r2SCAN predicts that La3B2 (R-3, #148) has a mass per unit volume of 5.96 g/cm³, an atomization energy per atom of 4.97 eV atom⁻¹ and a density of states at the Fermi energy of 0.98 per eV per atom. r2SCAN predicts that La2Nb2O7 (Fd-3m) has a shear modulus of 75 GPa and an elastic modulus (E) of 197 GPa. r²SCAN+rVV10 gives Sn3S5 (P63/mmc, #194) a mass per unit volume of 4.48 g/cm³, a decomposition energy ΔE_d (compound minus competing phases) of 317 meV atom⁻¹, an atomization energy per atom of 3.43 eV atom⁻¹ and a density of states at the Fermi energy of 0.53 per eV per atom. r2SCAN gives GaAuPd2O5 (P21/m, #11) a mass per unit volume of 8.37 g/cm³, a decomposition energy ΔE_d (compound minus competing phases) of 35 meV atom⁻¹, an atomization energy per atom of 4.05 eV atom⁻¹ and a density of states at the Fermi energy of 0.10 per eV per atom. r²SCAN+rVV10 predicts that zeolite Li-A(BW) (LiAlSiO4·H2O) has an average volume per atom of 10.4 Å^3/atom. Experiment gives it a volume of 10.55 Å³/atom (diffraction). r2SCAN gives Al2MgSiO6 (P21/c, #14) an average volume per atom of 9.6 Å^3/atom. r²SCAN+U+rVV10 predicts that ordered MoOBr0.5Cl2.5 (P21, #4) has a magnetic moment of 0.00 Bohr magnetons per atom. r2SCAN gives Mg2V3S5 (P-6m2) a magnetic moment of 0.00 Bohr magnetons per atom. r²SCAN+U+rVV10 gives YFeAsO6 (P1) a calculated VBM–CBM gap of 0.45 eV. r²SCAN+U gives Fe2NiLi2O5 (C2/m, #12) an average volume per atom of 9.1 Å^3/atom. r2SCAN gives Al3Mn4Si5 (C2, #5) a mass per unit volume of 5.12 g/cm³, a decomposition energy ΔE_d (compound minus competing phases) of 91 meV atom⁻¹ and an atomization energy per atom of 4.13 eV atom⁻¹. r²SCAN+rVV10 predicts that ordered Hg0.4Zn0.6Te (I-42d, #122) has a magnetic moment of 0.00 Bohr magnetons per atom. r2SCAN predicts that CoPd5SiB (Pmc21) has a mass per unit volume of 9.89 g/cm³, a decomposition energy ΔE_d (compound minus competing phases) of 102 meV atom⁻¹, an atomization energy per atom of 4.83 eV atom⁻¹ and a density of states at the Fermi energy of 0.35 per eV per atom. r²SCAN+rVV10 gives Sn(OH)Br (P42/nmc) a magnetic moment of 0.00 Bohr magnetons per atom. r2SCAN predicts that a (051)-oriented surface of Pd2Ni (Immm, #71) has a workfunction of 4.65 eV. r2SCAN gives InPd6NiTe (P4/mmm, #123) an average volume per atom of 16.6 Å^3/atom. r2SCAN predicts that YbNaSiO4 (Pnma, #62) has an average volume per atom of 12.7 Å^3/atom. r²SCAN+U+rVV10 gives K4LiFe3Cl14 (C2/m) a formation energy per atom of -1.54 eV atom⁻¹. r2SCAN predicts that Zn2WO5 (P21/c) has a formation energy per atom of -1.92 eV atom⁻¹. r²SCAN+rVV10 gives TiSiOF6 (P-1, #2) an average volume per atom of 13.1 Å^3/atom. r2SCAN gives RhMnSi (Pnma, #62) a max. atomic moment of 3.76 μB, a μ_0M of 1.07 T, a magnitude of the spin polarisation of the Fermi-level density of states of 7 % and an energy by which FM order is favored over the best competing order of 4 meV per magnetic atom. PET-MAD predicts that LaLi6As3 (R3m, #160) (temperature: 1200) has a spread in axial thermal expansivity (largest minus smallest) from 300 to 1200 K, by molecular dynamics with a foundation-model potential of 8.6 ppm/K. r²SCAN+rVV10 gives VTi2SiP5 (P3m1, #156) a formation energy per atom of -0.71 eV atom⁻¹. r²SCAN+U+rVV10 gives Fe3O12H5P2 (Cm, #8) an average volume per atom of 11.4 Å^3/atom. r²SCAN+rVV10 gives SnPbCa2Sr4O2 (Cmmm, #65) a mass per unit volume of 5.14 g/cm³, a decomposition energy ΔE_d (compound minus competing phases) of 27 meV atom⁻¹, an atomization energy per atom of 4.18 eV atom⁻¹ and a density of states at the Fermi energy of 0.01 per eV per atom. HSE06 gives ZnGeN3H7S2 (R3, #146) an average volume per atom of 20.2 Å^3/atom. r²SCAN+U predicts that Mn2Sr2O5 (Pbam, #55) has an average volume per atom of 12.6 Å^3/atom. Measurements on it find a volume of 12.58 Å³/atom (diffraction). r2SCAN gives Ni5Co3Sc2 (P3m1, #156) an average volume per atom of 12.6 Å^3/atom. r2SCAN gives the (100) surface of Sr4Tc5O15 (P4/m) a surface energy per unit area of 1.24 J/m^2. r2SCAN gives a (114)-oriented surface of K2NiF4-type dicalcium silicate a surface energy per unit area of 1.12 J/m^2. r2SCAN gives WHfPa (P3m1, #156) a calculated VBM–CBM gap of 0.00 eV. r²SCAN+rVV10 gives Hf4S5 (P63/mmc) a mass per unit volume of 8.76 g/cm³, a decomposition energy ΔE_d (compound minus competing phases) of 113 meV atom⁻¹, an atomization energy per atom of 6.34 eV atom⁻¹ and a density of states at the Fermi energy of 0.52 per eV per atom.